First-principles data

## dicalcium nitride (No. 166)
PBEsol results
volume: 23.3 Å³/atom
experiment: volume = 24.02 Å³/atom (298 K, diffraction)

## Si3 Sn1 (No. 156)
LDA results
volume: 22.6 Å³/atom

## LaYO3 (P-3m1)
PBEsol results
volume: 14.6 Å³/atom

## chalcopyrite copper aluminum disulfide (No. 122)
PBE+D3(BJ) results
volume: 18.2 Å³/atom
experiment: volume = 18.38 Å³/atom (diffraction)

## Bi4 Se3 Te3 (No. 12)
PBE+D3(BJ) results
volume: 31.0 Å³/atom

## NbMoReS6 (Cm)
PET-MAD-S 1.6+D3(BJ) (machine-learned potential) results
volume: 18.1 Å³/atom

## Ge1 Sb2 Se4 (No. 160)
rev-vdW-DF2 results
volume: 26.0 Å³/atom

## 3C-silver
EAM (force field) results
volume: 17.1 Å³/atom
experiment: volume = 17.06 Å³/atom (diffraction)

## Mo1 S2 Te2 W1 (No. 8)
PBE+D3(BJ) results
volume: 20.5 Å³/atom

## Al4 Co1 Fe2 Ni1 (No. 123)
EAM (force field) results
volume: 13.2 Å³/atom

## orthorhombic barium iodide (No. 62)
SevenNet-0+D3(BJ) (machine-learned potential) results
volume: 41.4 Å³/atom
experiment: volume = 42.18 Å³/atom (diffraction)

## Al1 Ga1 N8 Sc4 Y2 (No. 1)
PBEsol results
volume: 11.5 Å³/atom

## chalcopyrite-type zinc germanium phosphide
SevenNet-l3i5 (machine-learned potential) results
volume: 20.5 Å³/atom
experiment: volume = 20.05 Å³/atom (diffraction)

## Ge1 O8 Si1 Sn2 (No. 44)
MACE-MPA-0+D3(BJ) (machine-learned potential) results
volume: 10.5 Å³/atom

## HfW3O8 (P1)
SevenNet-0 (machine-learned potential) results
remark: doubtful: it relaxed to a cell whose proportions differ from the given one's by over 8%
volume: 11.8 Å³/atom

## Al2 N1 P1 (No. 160)
PBE results
volume: 15.4 Å³/atom

## Mg1 Sn1 Te4 Ti1 (No. 160)
rVV10 results
volume: 30.5 Å³/atom

## Ir1 Ni1 Si2 Ti2 (No. 11)
PBE results
volume: 14.0 Å³/atom

## Al4 C5 Zr2 (No. 166)
PBEsol results
volume: 11.9 Å³/atom
experiment: Al4 C5 Zr2 (R3m): volume = 11.86 Å³/atom (diffraction)

## N2 Nb1 Ti1 (No. 123)
r²SCAN results
volume: 10.2 Å³/atom

## Ge1 Hg1 V6 (No. 200)
PBEsol results
volume: 13.9 Å³/atom

## Al2 B1 N3 (No. 36)
r2SCAN+D4 results
volume: 8.7 Å³/atom

## Na2Zn2S3 (P21/c)
PBEsol results
volume: 21.0 Å³/atom

## SnSiO4 (Cmmm)
rVV10 results
volume: 10.3 Å³/atom